Q: What does DFT (PBEsol) give for B1 InN (uniaxially strained by +0.8% along [001]) (remark: without LO-TO splitting)?
A: The highest Γ-point phonon frequency is 278 cm⁻¹.
When InN (F-43m) is measured, the highest zone-centre phonon is 457 cm⁻¹ (film, Raman scattering).

Q: What does DFT (PBE) give for wurtzite InAs (remark: without LO-TO splitting)?
A: The highest Γ-point phonon frequency is 203 cm⁻¹.
When InAs (P63mc) is measured, the highest zone-centre phonon is 217.2 cm⁻¹ (nanostructure, 78 K, Raman scattering).

Task: estimate the PET-OMat-S (machine-learned potential) result for NiAs-type AlP (P6_3/mmc) (ε_biax = +1% in the (0001) plane, all other strains zero) (remark: without LO-TO splitting).
Answer: highest Γ-point phonon frequency 390 cm⁻¹

Q: What does SevenNet-l3i5 (machine-learned potential) give for MnCoNiAl (P4mm) (remark: without LO-TO splitting)?
A: The highest Γ-point phonon frequency is 354 cm⁻¹.

Task: estimate the PBE+D3(BJ) result for AuBiAsBr (R3m) (remark: without LO-TO splitting).
Answer: highest Γ-point phonon frequency 273 cm⁻¹

Task: estimate the PET-OMAD-S (machine-learned potential) result for NbP (I41md) (-3% uniaxial strain along [110], other dimensions held) (remark: without LO-TO splitting).
Answer: highest Γ-point phonon frequency 421 cm⁻¹
Experimentally, unstrained NbP (I41md) has a highest zone-centre phonon of 391 cm⁻¹ (single crystal, Raman at room temperature).

Task: estimate the DFT (PBEsol) result for cubic GeTiO3 (remark: without LO-TO splitting).
Answer: highest Γ-point phonon frequency 576 cm⁻¹

Task: estimate the DFT (PBE) result for CdZn2Te3 (I-4m2) (shear strain of +3% between the [001] and [110] directions) (remark: without LO-TO splitting).
Answer: highest Γ-point phonon frequency 176 cm⁻¹

Q: What does SevenNet-l3i5 (machine-learned potential) give for Ba2SrHf3O9 (P-3m1) (remark: without LO-TO splitting)?
A: The highest Γ-point phonon frequency is 790 cm⁻¹.

Q: What does PET-OMat-S (machine-learned potential) give for CuCoAl2 (P4/mmm) (remark: without LO-TO splitting)?
A: The highest Γ-point phonon frequency is 354 cm⁻¹.

Q: What does DFT (PBEsol) give for ZnIn2Se4 (I-4) (ε_biax = +2.25% in the (001) plane, all other strains zero) (remark: without LO-TO splitting)?
A: The highest Γ-point phonon frequency is 203 cm⁻¹.

Q: What does SevenNet-0 (machine-learned potential) give for TaVO4 (Pmn2_1) (remark: without LO-TO splitting)?
A: The highest Γ-point phonon frequency is 760 cm⁻¹.

Q: What does SevenNet-l3i5 (machine-learned potential) give for AlMoCo6 (P-6m2) (remark: without LO-TO splitting)?
A: The highest Γ-point phonon frequency is 361 cm⁻¹.

Q: What does PET-OMat-S (machine-learned potential) give for ordered PdPtSe0.5S0.5Te (P3m1) (remark: without LO-TO splitting)?
A: The highest Γ-point phonon frequency is 171 cm⁻¹.

Q: What does PET-OMat-S (machine-learned potential) give for Pt5PdGe2Si (Amm2) (remark: without LO-TO splitting)?
A: The highest Γ-point phonon frequency is 317 cm⁻¹.

Task: estimate the MACE-MPA-0 (machine-learned potential) result for Ba2LaTi3O8 (P4/mmm) (remark: without LO-TO splitting).
Answer: highest Γ-point phonon frequency 480 cm⁻¹

Task: estimate the PET-MAD-S 1.6 (machine-learned potential) result for ordered In0.4Al0.6P0.4As0.6 (Imm2) (remark: without LO-TO splitting).
Answer: highest Γ-point phonon frequency 418 cm⁻¹

Q: What does PET-OMAD-S (machine-learned potential) give for Ga7BP8 (Pm) (remark: without LO-TO splitting)?
A: The highest Γ-point phonon frequency is 621 cm⁻¹.

Q: What does PET-MAD-S 1.6 (machine-learned potential) give for B1 NbC (+1.6% (001) biaxial strain) (remark: without LO-TO splitting)?
A: The highest Γ-point phonon frequency is 452 cm⁻¹.
Experiment gives unstrained NbC (Fm-3m) a zone-centre TO phonon of 17 THz (zone-centre optical mode, TO and LO not distinguished).

Task: estimate the DFT (PBEsol) result for Ga2AlBAs4 (P3m1) (uniaxially strained by -4.5% along [1-100]) (remark: without LO-TO splitting).
Answer: highest Γ-point phonon frequency 600 cm⁻¹

Task: estimate the SevenNet-l3i5 (machine-learned potential) result for Pb2NbHfO6 (P4/mmm) (remark: without LO-TO splitting).
Answer: highest Γ-point phonon frequency 623 cm⁻¹

Q: What does DFT-LDA give for LiAg3 (Pm-3m) (remark: without LO-TO splitting)?
A: The highest Γ-point phonon frequency is 346 cm⁻¹.

Task: estimate the PET-OMAD-S (machine-learned potential) result for In2GaAl4Sb7 (Imm2) (remark: without LO-TO splitting).
Answer: highest Γ-point phonon frequency 317 cm⁻¹

Task: estimate the DFT (PBE) result for a 2D sheet of PbBrI (remark: without LO-TO splitting).
Answer: highest Γ-point phonon frequency 124 cm⁻¹

Q: What does DFT (PBEsol) give for NbN (Fm-3m) (remark: without LO-TO splitting)?
A: The highest Γ-point phonon frequency is 388 cm⁻¹.

Q: What does PET-OMAD-S (machine-learned potential) give for ZrWO5 (I4mm) (remark: without LO-TO splitting)?
A: The highest Γ-point phonon frequency is 1003 cm⁻¹.

Q: What does PET-MAD-S 1.6 (machine-learned potential) give for MgNbMo2 (P2/m) (remark: without LO-TO splitting)?
A: The highest Γ-point phonon frequency is 342 cm⁻¹.

Q: What does PBE+D3(BJ) give for ZrMoS4 (P-6m2) (-2.4% biaxial strain in the (0001) plane, other dimensions held) (remark: without LO-TO splitting)?
A: The highest Γ-point phonon frequency is 441 cm⁻¹.

Task: estimate the SevenNet-0 (machine-learned potential) result for ordered PbHf0.5Ti0.5S3 (Pmm2) (remark: doubtful: it relaxed to a cell whose proportions differ from the given one's by over 8%; without LO-TO splitting).
Answer: highest Γ-point phonon frequency 435 cm⁻¹

Task: estimate the Stillinger-Weber (force field) result for a 2D sheet of ordered WTe0.5Se1.5 (remark: without LO-TO splitting).
Answer: highest Γ-point phonon frequency 353 cm⁻¹

Task: estimate the PET-MAD-S 1.6 (machine-learned potential) result for ZrSi5N8 (I-4) (remark: without LO-TO splitting).
Answer: highest Γ-point phonon frequency 990 cm⁻¹

Q: What does SevenNet-l3i5 (machine-learned potential) give for RhCoAu2 (C2/m) (remark: without LO-TO splitting)?
A: The highest Γ-point phonon frequency is 213 cm⁻¹.